DFT results

DFT (PBEsol) predicts that CdZnSSe (Pmc21) (+2.4% uniaxial strain along [010]) has a computed band gap Eg of 0.9 eV. Measurements on Cd0.5Zn0.5S0.5Se0.5 (wurtzite, P63mc) find a band gap of 2.45 eV (film, 300 K, optical transmission).